ZnIn2S2Se2 (P1); DD-RSH-CAM; theoretical maximum gap around the Fermi energy 2.583 eV; theoretical gap between the highest occupied and lowest unoccupied levels 2.583 eV
LiC2HO2 (P-1), As substituting for O (site 2 of 2), 1 in 16; PBEsol (remark: doubtful: the cell isn't fully relaxed); theoretical maximum gap around the Fermi energy 0.937 eV; theoretical gap between the highest occupied and lowest unoccupied levels 0.937 eV
Cs6Na3Ir3O2Cl16 (#1), closely spaced impurity pair; HSE06; theoretical maximum gap around the Fermi energy 1.874 eV; theoretical gap between the highest occupied and lowest unoccupied levels 1.874 eV; total magnetic moment per cell 2 μB; largest atomic spin magnetic moment 0.696 μB; pair interaction energy E_int (negative values indicate attraction) -0.230 eV
arsenopyrite-type IrN2; PBE0; theoretical maximum gap around the Fermi energy 1.906 eV; theoretical gap between the highest occupied and lowest unoccupied levels 1.906 eV
CsRbK2OI2 (#107), neutral Cs on the Rb site, 35-atom simulation cell; HSE06; theoretical maximum gap around the Fermi energy 2.556 eV; theoretical gap between the highest occupied and lowest unoccupied levels 2.556 eV
tetragonal SrHfO3 (#140), Rb-on-Sr substitution, on 1 of 8 sublattice sites; HSE06; theoretical maximum gap around the Fermi energy 5.479 eV; theoretical gap between the highest occupied and lowest unoccupied levels 0.000 eV; largest atomic spin magnetic moment 0.080 μB [observed: undoped SrHfO3 (cubic perovskite, Pm-3m): band gap = 6.1 eV]
chalcopyrite CuInSe2, Sc-on-In substitution, on 1 of 8 sublattice sites; HSE06; theoretical maximum gap around the Fermi energy 1.078 eV; theoretical gap between the highest occupied and lowest unoccupied levels 1.078 eV [observed: undoped CuInSe2 (chalcopyrite, I-42d): band gap = 1.04 eV (single crystal, 300 K, spectroscopic ellipsometry)]
Ge13Si3 (#160); r2SCAN; theoretical maximum gap around the Fermi energy 0.622 eV; theoretical gap between the highest occupied and lowest unoccupied levels 0.622 eV
chalcopyrite AgAlSe2, In-on-Al substitution, on 1 of 10 sublattice sites; DD-r2SCANH; theoretical maximum gap around the Fermi energy 2.627 eV; theoretical gap between the highest occupied and lowest unoccupied levels 2.627 eV [observed: undoped AgAlSe2 (I-42d): band gap = 2.55 eV]
CuBC4N4 (#215), F-on-N substitution, on 1 of 16 sublattice sites; DD-r2SCANH (remark: doubtful); theoretical maximum gap around the Fermi energy 4.619 eV
LiOH (#129); N12; theoretical maximum gap around the Fermi energy 4.557 eV; theoretical gap between the highest occupied and lowest unoccupied levels 4.557 eV
KYGeS4 (#4); TASK; theoretical maximum gap around the Fermi energy 3.560 eV; theoretical gap between the highest occupied and lowest unoccupied levels 3.560 eV [observed: band gap = 3.15 eV]